{"compound": "Mg3In2S6", "space_group": "C2", "method": "r2SCAN", "hydrogenic acceptor binding energy [meV]": 48.0, "orbit radius of an acceptor-bound hole in the hydrogenic model [Å]": 7.4, "donor level depth EC − ED (hydrogenic model) [meV]": 39.2, "effective donor Bohr radius aD [Å]": 9.1, "static permittivity εs in the screened Coulomb potential of a point charge": 19.9}
{"compound": "Ag6GeO4(SeO4)", "space_group": "I41/amd", "method": "r2SCAN", "formation energy from the elements [eV/atom]": -0.6}
{"compound": "anticotunnite magnesium silicide", "method": "r2SCAN", "mean atomic volume [Å^3/atom]": 20, "lab value": "Mg2Si (Fm-3m): volume = 21.22 Å³/atom (diffraction)"}
{"compound": "Ta3Os2(001) surface", "space_group": "Cmm2", "method": "r2SCAN", "surface energy γ [J m⁻²]": 3.1}
{"compound": "FeAg24Sn7", "space_group": "Imm2", "method": "r2SCAN", "net magnetization [μB/atom]": 0.1}
{"compound": "rock-salt zirconium monocarbide", "space_group": "Fm-3m", "system": "Pt as a dilute alloying solute", "method": "r2SCAN", "solution energy of Pt on the C site [eV]": 2.03, "enthalpy of solution of Pt substituting for C at the solubility limit [eV]": 3.73, "change in supercell volume on replacing one carbon atom with platinum [Å3]": 16.9}
{"compound": "orthorhombic zinc silicon nitride", "space_group": "Pna21", "method": "HSE06", "electron Fermi-surface complexity factor calculated with the HSE06 hybrid functional": 1, "HSE06 electron effective mass along the lightest direction [m_0]": 0.34, "HSE06 conduction-band effective mass in the heavy-mass direction [m_0]": 0.39, "smallest HSE06-calculated vertical energy difference between the electron band and the next band near the CB edge [eV]": 1.92, "assured electron complexity factor (HSE06)": 1, "assured DOS mass md* for electrons from HSE06 [m_0]": 0.35}
{"compound": "Ag2HgSiTeSe3(001) surface", "space_group": "Cm", "method": "r2SCAN+rVV10", "remark": "may be polar", "surface energy γ [J m⁻²]": 0.8}
{"compound": "Zr3Pd4Bi4", "space_group": "I-42m", "method": "r2SCAN", "mean atomic volume [Å^3/atom]": 24}
{"compound": "ordered MgTe0.25Se0.75", "space_group": "R3m", "method": "r2SCAN+rVV10", "mean atomic volume [Å^3/atom]": 28}
{"compound": "Na2SrMnV2O8", "space_group": "P21/c", "system": "point defect He_i", "method": "r2SCAN+U", "He–host binding energy for a single guest atom [eV]": -0.64, "excess volume of the cell with one added He atom over the pristine cell [Å3]": 4.9, "net spin moment change of the simulation cell after inserting one helium atom [μB]": 0.00}
{"compound": "Ta2NiSi2(001) surface", "space_group": "C2/m", "system": "spin-restricted", "method": "r2SCAN", "E_vac − EF [eV]": 4.8}
{"compound": "K2Sn2O3", "space_group": "I213", "method": "the study of doping limits (r2SCAN+rVV10, against HSE06's band edges)", "n-type Fermi-level pinning position below the conduction band edge [eV]": 0.13, "p-type doping limit above the VBM [eV]": -1.20, "lower of the n-type and p-type doping limits [eV]": -1.20}
{"compound": "BaPtAs(110) surface", "space_group": "P213", "system": "slab: large", "method": "r2SCAN", "adsorption energy E_ads of H at the r2SCAN level [eV]": -0.482}
{"compound": "MgPd14Ga", "space_group": "P4/mmm", "method": "r2SCAN", "mean atomic volume [Å^3/atom]": 15}
{"compound": "Li2In2GeSe6", "space_group": "Cc", "method": "r2SCAN+rVV10", "bulk modulus K [GPa]": 27}
{"compound": "Sc4C2I5", "space_group": "C2/m", "method": "r2SCAN+rVV10", "maximum on-site magnetic moment [μB]": 0.20, "magnetization [T]": 0.00, "magnitude of the spin polarisation P at the Fermi energy [%]": 0.00, "energy gain of the FM state over the most stable alternative spin configuration [meV per magnetic atom]": -12}
{"compound": "Hf2CuSi4", "space_group": "Cmcm", "system": "(111) surface", "method": "r2SCAN", "E_vac − EF [eV]": 4.3}
{"compound": "CaZn4Te5(01-11) surface", "space_group": "P3m1", "method": "r2SCAN+rVV10", "remark": "perhaps lowered by a distortion", "surface energy γ [J m⁻²]": 0.4}
{"compound": "calcium amidoborane (CaB2N2H10)", "space_group": "C2", "method": "r2SCAN+rVV10", "volumetric mass density [g/cm^3]": 1.38, "decomposition energy (negative if stable) [meV/atom]": 37, "crystal binding energy relative to isolated atoms [eV/atom]": 3.68}
{"compound": "La2SnTe(001) surface", "space_group": "C2/c", "method": "r2SCAN+rVV10", "surface energy γ [J m⁻²]": 0.7}
{"compound": "RbHoCdSe3", "space_group": "Cmcm", "system": "neutral Cd vacancy, Cd-rich", "method": "r2SCAN+rVV10", "E_f [eV]": 2.9}
{"compound": "γ-diindium triselenide(11-20) surface", "space_group": "P61", "method": "r2SCAN", "surface energy γ [J m⁻²]": 0.4}
{"compound": "rutile stannic oxide(310) surface", "method": "r2SCAN", "surface energy γ [J m⁻²]": 1.6}